Simulation summary

According to optB88-vdW, HfMoN₂ (P6̄m2) (ε_biax = +1% in the (112̄0) plane) has a volume of 11 Å³ per atom.

According to PBE, wurtzite boron arsenide (ε_biax = -2% in the (0001) plane) has a volume of 13 Å³ per atom. When unstrained BAs (F-43m) is measured, the volume is 13.63 Å³/atom (diffraction).

According to PET-OMat-S (machine-learned potential), Sn₃Ge₂SiN₈ (Pm) has a volume of 14 Å³ per atom.

At the PBEsol level, Ag₃CuNi₂Sn₂ (Pm) (ε_biax = -1% in the (001) plane) shows a volume of 15 Å³ per atom.

At the PET-OMAD-S (machine-learned potential) level, TiTaN₂ (P4/mmm) shows a volume of 10 Å³ per atom.

According to PBEsol, SiSn (P6₃mc) has a volume of 27 Å³ per atom.

At the PBE level, antifluorite potassium hexabromorhenate (ε_biax = +1.2% in the (001) plane) (remark: not the ground state) shows a volume of 34 Å³ per atom. In the lab, unstrained K2ReBr6 (Fm-3m) shows a volume of 31.65 Å³/atom (diffraction).

At the vdW-DF-cx level, KLaIrO₄ (I4mm) shows a volume of 14 Å³ per atom.

According to PET-OMat-S (machine-learned potential), cubic cadmium fluoride (ε_biax = -2% in the (111) plane) has a volume of 14 Å³ per atom. Experiment gives unstrained CdF2 (Fm-3m) a volume of 13.03 Å³/atom (diffraction).

At the PBE+D3 level, In₂GaP₂As (Imm2) shows a volume of 25 Å³ per atom.

According to r²SCAN+rVV10, hexagonal cesium magnesium chloride (-0.75% strain applied along the [0001] axis) has a volume of 27 Å³ per atom.

At the PET-MAD-S 1.6 (machine-learned potential) level, Zn₆SeTe₅ (Cmmm) shows a volume of 23 Å³ per atom.

At the SevenNet-l3i5+D3(BJ) (machine-learned potential) level, HfZr₃S₈ (P4̄2m) (pressure: 6 GPa) shows a volume of 19 Å³ per atom.

According to PBE, HgZnTe₂ (P4̄m2) (ε_biax = -1.5% in the (110) plane) has a volume of 33 Å³ per atom.

According to MACE-MPA-0 (machine-learned potential), MgNiO₂ (R3̄m) has a volume of 10 Å³ per atom.

At the rigid-ion Morse (force field) level, zirconium germanate (P4̄2₁m) shows a volume of 11 Å³ per atom. In experiments on ZrGeO4 (I41/a), the volume is 10.41 Å³/atom (diffraction).